- Cl2 Ni1 O8, isolated sheet, under an in-plane biaxial strain of +1%: HSE06 calculated band gap 5.51 eV
- Cd1 Pb1 S1 Se1 (space group R3m): PBEsol calculated band gap 0.50 eV
- molybdenum ditelluride, isolated sheet, under an in-plane biaxial strain of +1%: HSE06 calculated band gap 1.46 eV
- potassium cadmium zinc phosphide K2CdZnP2 (space group P-6m2), in the K2CdZnAs2 lattice: r2SCAN0 calculated band gap 1.64 eV
- Br1 I1 Sr1 (space group P3m1): GW (G0W0@LDA) calculated band gap 5.85 eV [expt.: Br1 I1 Sr1 (Pnma): optical gap = 5.7 eV (78 K)]
- potassium silver bromide KAgBr2 (space group P-3m1), -0.75% isotropic strain within the (0001) plane: HSE06@PBE calculated band gap 3.58 eV
- tin monosulfide (space group Pnma): GW (G0W0@PBE) calculated band gap 0.87 eV [expt.: band gap = 1.1 eV (orthorhombic, approximate)]
- Au-Ga compound Au2Ga5 (space group I4/mmm), under 8 GPa pressure: LDA calculated band gap 0.00 eV